Calculated properties

| formula | symmetry | system | theory | remark | result | observed |
|---|---|---|---|---|---|---|
| Cd1 S1 Se1 Zn1 | #156 | (11$\bar{2}$0) plane strained biaxially by +3% | DFT (LDA) | - | calculated band gap 0.36 eV | Cd0.5Zn0.5S0.5Se0.5 (wurtzite, P63mc): band gap = 2.45 eV (film, 300 K, optical transmission) |
| zinc-blende GaSb | F-43m | - | WC | without LO-TO splitting | highest zone-center phonon frequency 224 cm-1 | highest zone-centre phonon = 225.6 cm⁻¹ (zinc blende, Raman scattering) |
| WMo3S6Se2 | Cm | - | GFN1-xTB (tight binding) | doubtful: it relaxed to a cell whose proportions differ from the given one's by over 8%; without LO-TO splitting | highest zone-center phonon frequency 414 cm-1 | - |
| copper indium selenide (CuInSe$_{2}$) | #12 | - | PET-MAD-S 1.6 (machine-learned potential) | doubtful | shear modulus (Hill average) 13.92 GPa; Young's modulus (Hill average) 39.50 GPa; Poisson's ratio (Hill average) 0.419; longitudinal speed of sound in a polycrystal 3.795 km/s; transverse speed of sound in a polycrystal 1.418 km/s; elastic Debye temperature 176.0 K | CuInSe2 (I-42d): shear modulus = 21.81 GPa (polycrystal, 295 K, from pulse-echo speeds of sound), Poisson's ratio = 0.35 (polycrystal, 295 K, from pulse-echo speeds of sound), Debye temperature = 228 K (calorimetric, adiabatic microcalorimetry from 2 K); CuInSe2 (chalcopyrite, I-42d): Young's modulus = 68.8 GPa (ultrasound); CuInSe2 (diamond-like, I-42d): longitudinal speed of sound = 3.77 km/s (literature experiment), transverse speed of sound = 2.1 km/s (literature experiment) |
| titanium niobium nitride (TiNbN$_{2}$) | #123 | - | DFT-PBEsol | - | density 7.046 g/cm³; mean distance to the nearest neighbour 2.149 Å; lattice constant a 3.040 Å; lattice constant c 4.306 Å; shortest distance from Nb to another atom 2.149 Å | - |
| ZrO2 | P3121 | - | MACE-MPA-0+D3(BJ) (machine-learned potential) | - | formation energy -3.13 eV/atom | ZrO2 (phase not stated): formation enthalpy = -1100 kJ/mol (298 K) |
| C2 Mo1 Si1 | #186 | (0001) plane strained biaxially by +1% | MACE-MPA-0 (machine-learned potential) | - | energy relative to the unstrained cell 2.022 meV/atom; mean in-plane stress, positive in tension 2.741 GPa | - |
| epsilon-Hf$_{3}$N$_{2}$ | - | (0001) plane strained biaxially by -2% | DFT-PBEsol | - | density of states within about 0.2 eV of the Fermi level 0.361 states/eV per atom; energy relative to the unstrained cell 15.84 meV/atom; mean in-plane stress, positive in tension -9.554 GPa | - |
| Sb2 Se1 Te2 | - | freestanding sheet, uniaxial Δa/a$_{0}$ = +3%, with a the shortest lattice vector | PBE+D3(BJ) | - | hole mass (harmonic mean over directions) 0.400 m_e | - |
| Al2 In4 N3 P3 | #8 | - | DFT-PBEsol | - | density of states within about 0.4 eV of the Fermi level 0.111 states/eV per atom | - |
| Ga3 Li1 Na2 S3 Se3 | #157 | P31m atomic arrangement with 33% mixed pairs | HSEsol | - | calculated band gap 1.67 eV | - |
| NiAs-type MoN | P63/mmc | - | r2SCAN+SOC | - | volume 10.0 Å³/atom | MoN (P63mc): volume = 10.01 Å³/atom (diffraction) |
| intermetallic RuAl$_{5}$ | #167 | - | DFT-r2SCAN | - | calculated band gap 0.00 eV | - |
| Hf2TiMoSi4 | Pm | - | DFT-r2SCAN | - | formation energy -0.64 eV/atom | - |
| Hf1 S1 Se1 | #10 | (100) plane strained biaxially by -3% | PBE+D3(BJ) | - | lattice constant a 6.018 Å; lattice constant b 3.548 Å; lattice constant c 6.130 Å; density 7.348 g/cm³; mean distance to the nearest neighbour 2.558 Å; shortest distance from Se to its first shell of neighbours 2.638 Å | - |
| magnesite (MgCO3) | R-3c | - | SevenNet-l3i5 (machine-learned potential) | - | volume 9.6 Å³/atom | volume = 9.32 Å³/atom (diffraction) |
| Ge5 Si1 Sn4 | #44 | (001) plane strained biaxially by +3% | DFT-PBE | - | calculated band gap 0.00 eV | - |
| S1 Se1 W1 | #164 | - | MACE-MPA-0+D3(BJ) (machine-learned potential) | - | energy relative to the P3m1 order -0.126 meV/atom | - |
| B1 Ba1 F10 P1 | #189 | - | DFT-PBE | - | formation energy -3.05 eV/atom | - |
| Ge1 Sb2 Te4 | #160 | - | r2SCAN+rVV10 | - | lowest optical phonon at the zone centre (negative if imaginary) 34.00 cm⁻¹ | - |
| t-Te | - | (10$\bar{1}$0) plane strained biaxially by -1.5% | GW (G₀W₀@PBE) | - | calculated smallest direct gap 0.559 eV | unstrained Te (P3121): band gap = 0.33 eV (0 K) |
| intermetallic Ta$_{3}$NbAl$_{4}$ | #139 | - | DFT-PBEsol | - | density of states within about 0.2 eV of the Fermi level 0.390 states/eV per atom | - |
| magnesium cadmium zinc oxide (MgCdZn$_{2}$O$_{4}$) | #156 | - | SevenNet-l3i5 (machine-learned potential) | without LO-TO splitting | highest zone-center phonon frequency 560 cm-1 | - |
| intermetallic CoNi$_{4}$Cu$_{5}$ | #187 | at 20 gigapascals | revPBE | - | net magnetic moment 0.15 μB/atom | - |
| C1 Si1 Sn1 | #8 | - | PET-OMAD-S (machine-learned potential) | - | lowest optical phonon at the zone centre (negative if imaginary) 79.03 cm⁻¹ | - |
| beta-CuBr | - | - | GFN1-xTB (tight binding) | - | volume 24.5 Å³/atom | volume = 23.77 Å³/atom (diffraction) |
| GeIn3SbSe7 | P3m1 | - | rVV10 | - | lowest optical phonon at the zone centre (negative if imaginary) -71.94 cm⁻¹ | - |
| Ge1 Mg2 O6 Si1 | #9 | uniaxial [010] strain of +1.2% | HSE06@PBE | - | calculated smallest direct gap 5.664 eV | - |
| TiCo2Al | P4/mmm | +3% biaxial strain in the (110) plane, other dimensions held | MACE-MPA-0 (machine-learned potential) | - | energy relative to the unstrained cell 25.27 meV/atom; mean in-plane stress, positive in tension 10.26 GPa | - |
| HgCd3S2Se2 | P3m1 | +2% biaxial strain in the (0001) plane | SevenNet-l3i5+D3(BJ) (machine-learned potential) | - | lowest optical phonon at the zone centre (negative if imaginary) 23.54 cm⁻¹ | - |
| zinc-blende AlAs | F-43m | +4.5% shear strain between [001] and [110] | mBJ | - | mean electron effective mass 0.36 m_e | unstrained AlAs (zincblende, F-43m): electron mass = 0.35 m_e (X minimum) |
| calcium gallium nitride (Ca$_{6}$GaN$_{5}$) | #193 | - | DFT-PBE | - | elastic constant C33 155.9 GPa; elastic constant C44 11.22 GPa; Poisson's ratio (Hill average) 0.324 | - |